In experiments on unstrained Si3N4 (P63/m), the volume is 10.40 Å³/atom (295 K, diffraction). Within non-SCC DFTB (tight binding), cubic Si₃N₄ (+1.5% (001) biaxial strain) is found to have a volume of 9.0 Å³ per atom.
BaSnRu₂O₆ (barium tin ruthenium oxide) (Imm2, no. 44) was studied in PBE, where its volume equals 12.9 Å³ per atom.
In₄GaAlAs₆ (indium gallium aluminum arsenide) (P3m1, no. 156) was studied in GFN1-xTB (tight binding), where its volume equals 25.8 Å³ per atom.
Within PBE+D3(BJ), SnPtS₄ (tin platinum sulfide) (P2/m, no. 10) (+1% (100) biaxial strain) is found to have a volume of 20.2 Å³ per atom.
As3N5 (Imm2) (-2.4% biaxial strain in the (100) plane) was studied in r²SCAN, where its volume equals 10.8 Å³ per atom.
In experiments on unstrained Ta5N6 (P63/mcm), the volume is 10.92 Å³/atom (diffraction). Ta₅N₆ (tantalum nitride) (P6₃/mcm, no. 193) ([112̄0] axis strained uniaxially by +0.8%) was studied in PET-OMat-S (machine-learned potential), where its volume equals 11.2 Å³ per atom.
SnSiGe₂ (P4̄m2, no. 115) was studied in PBEsol, where its volume equals 24.7 Å³ per atom.
BaCaTi₂O₆ (barium calcium titanium oxide) (Fm3̄m, no. 225) was studied in MACE-MPA-0 (machine-learned potential), where its volume equals 12.5 Å³ per atom.
Nb₂V₃Mo₃ intermetallic (Pmm2, no. 25) was studied in PBE, where its volume equals 15.5 Å³ per atom.
As measured, Mg2Sn (Fm-3m) has a volume of 25.80 Å³/atom (diffraction). Within PBEsol, antifluorite Mg₂Sn is found to have a volume of 25.5 Å³ per atom.
Within CHGNet 0.3.0 (machine-learned potential), BaCaRuO₄ (barium calcium ruthenium oxide) (I4mm, no. 107) (-1% (001) biaxial strain) is found to have a volume of 14.4 Å³ per atom.
Within PBEsol, K2AgSbI6 (Fm-3m) is found to have a volume of 40.7 Å³ per atom.
Experimentally, KPb2 (P63/mmc) has a volume of 34.44 Å³/atom (diffraction). KPb₂ intermetallic (Fd3̄m, no. 227) was studied in SevenNet-0 (machine-learned potential), where its volume equals 37.0 Å³ per atom.
Na3GaF6 (Fm-3m) was studied in SCAN, where its volume equals 13.0 Å³ per atom.
Within r²SCAN, GaScSi₂O₇ (C2, no. 5) is found to have a volume of 10.8 Å³ per atom.
As measured, InP (F-43m) has a volume of 25.41 Å³/atom (diffraction). Within PET-OMat-S (machine-learned potential), zinc-blende InP (F-43m) is found to have a volume of 26.5 Å³ per atom.
In the lab, Si (Fd-3m) shows a volume of 20.02 Å³/atom (300 K, diffraction). Si was studied in revTPSS, where its volume equals 20.1 Å³ per atom.
Experiment gives CdSO4 (Pmn21) a volume of 12.12 Å³/atom (diffraction). α-CdSO4 (Pmn21) was studied in PBEsol, where its volume equals 12.3 Å³ per atom.
Within PBE, Ca8ZnCdO10 (R-3m) is found to have a volume of 13.7 Å³ per atom.
WCo₃PtNi₃ intermetallic (P4̄m2, no. 115) ([110] axis strained uniaxially by +1%) was studied in PBEsol, where its volume equals 11.5 Å³ per atom.
In₂NP (P4̄m2, no. 115) was studied in PBEsol, where its volume equals 20.0 Å³ per atom.
Within SevenNet-l3i5 (machine-learned potential), PdNi3GeSi3 (Pm) is found to have a volume of 13.2 Å³ per atom.
In₂Sn intermetallic (Fm3̄m, no. 225) was studied in r²SCAN, where its volume equals 30.8 Å³ per atom.
Within r²SCAN, Au₃Cu₅Sb₈ (gold copper antimonide) (P3̄m1, no. 164) is found to have a volume of 20.9 Å³ per atom.
W₄SSe₇ (P3m1, no. 156) (-2% (0001) biaxial strain) was studied in PET-OMAD-S+D3(BJ) (machine-learned potential), where its volume equals 18.0 Å³ per atom.
Ca₂Ga₂O₅ (calcium gallium oxide) (Ima2, no. 46) was studied in SevenNet-0 (machine-learned potential), where its volume equals 12.5 Å³ per atom.
Within LDA, Zn₄SeS₃ (P4̄3m, no. 215) is found to have a volume of 19.5 Å³ per atom.
Within MACE-MPA-0 (machine-learned potential), GeSi₃O₈ (Immm, no. 71) (+0.75% (001) biaxial strain) is found to have a volume of 8.6 Å³ per atom.
Ge₃Si₅ (Pmm2, no. 25) (+2% (001) biaxial strain) was studied in Tersoff (force field), where its volume equals 21.4 Å³ per atom.
Sc₂GaN₃ (scandium gallium nitride) (P3̄m1, no. 164) was studied in SevenNet-l3i5 (machine-learned potential), where its volume equals 10.9 Å³ per atom.
InAl₃N₄ (indium aluminum nitride) (Cm, no. 8) ([001] axis strained uniaxially by -0.5%) was studied in PBE+D3(BJ), where its volume equals 11.7 Å³ per atom.
ZnPdO₂ (zinc palladium oxide) (Pmna, no. 53) (+1% (010) biaxial strain) was studied in MACE-MPA-0 (machine-learned potential), where its volume equals 12.6 Å³ per atom.